- Sn2Te5 (space group C2/m), (40-1) surface: DFT-r2SCAN surface energy 0.17 J/m2
- (1 1 0) ordered BeSn₀.₅Si₀.₅Sb₂ surface (space group I-4): DFT-r2SCAN (remark: may be polar) surface energy 0.73 J/m2
- TaHf₃N₂ (space group Cmcm): DFT-r2SCAN ratio of the second-greatest to the greatest of the three principal plasma energies 0.58, share of sunlight that a flat surface absorbs 48 %, transmittance of daylight through a film 200 nm thick 0.00 %, plasmonic quality −ε1/ε2 at 555 nm 0.00, reflectance at 555 nm 41 %, contrast of the reflectance between polarisations at 555 nm 5 points
- GaMnGe (space group P4/nmm): r2SCAN+DMFT at 600 K with a fixed double counting resistivity's change with a tenth of the assumed scattering rate 1 %, paramagnet's power factor at 600 K by DMFT 0.0 μW/(cm K²), paramagnet's electronic thermal conductivity at 600 K by DMFT 6.1 W/(m K)
- CuBSeS (space group Cc): strained cells' levels (r2SCAN, without spin-orbit coupling) electrons' deformation potential 2.9 eV
- ThSi₂ (thorium disilicide) (space group P6/mmm), (11-20) face: DFT-r2SCAN work function 3.70 eV
- tetragonal diplatinum silicide: G0W0@r2SCAN lifetime of electrons at 2 eV by G0W0 9.6 fs, inelastic mean free path of electrons at 2 eV by G0W0 11.5 nm, inelastic mean free path of electrons at 5 eV by G0W0 2.2 nm, lifetime of holes at 2 eV by G0W0 13.4 fs, inelastic mean free path of holes at 2 eV by G0W0 9.3 nm
- B2 GaCo (space group Pm-3m): OFR2 volume 11.5 Å³/atom; vs experimental value: volume 11.98 Å³/atom (diffraction)
- Bi₂YLi₃ (space group P-3m1): r2SCAN+rVV10 formation energy -0.81 eV/atom
- WYN₂ (space group P-1), temperature: 300, grain: 20: r2SCAN+rVV10 lattice thermal conductivity in its best direction at 300 K by the Boltzmann equation in r2SCAN 17.40 W/(m K), mean lattice thermal conductivity with one isotope of each element at 300 K by the Boltzmann equation in r2SCAN 15.07 W/(m K), share of the heat-carrying phonons' scattering that is by four-phonon collisions at 300 K by the Boltzmann equation in r2SCAN 3.3 %, free path beyond which half of the heat is carried at 300 K by the Boltzmann equation in r2SCAN 47.7 nm, lattice thermal conductivity along a at 300 K by the Boltzmann equation in r2SCAN 17.36 W/(m K), lattice thermal conductivity along b at 300 K by the Boltzmann equation in r2SCAN 14.44 W/(m K)
- CdIn₂Se₄ (cadmium indium selenide) (space group P-3m1): HSE06+D3 calculated least direct gap 0.48 eV, density 5.87 g/cm³, energy above competing phases 100 meV/atom; vs experimental value: CdIn2Se4 (P-42m): density 5.54 g/cm³ (direct experimental density, not x-ray); CdIn2Se4 (α, P-42m): smallest direct gap 1.64 eV (optical absorption)
- FeSi-type ruthenium monosilicide (space group P2₁3): r2SCAN's bands fitted to HSE06's (with spin-orbit coupling) band gap of the bands used, in HSE06 with spin-orbit coupling, negative for an overlap 0.64 eV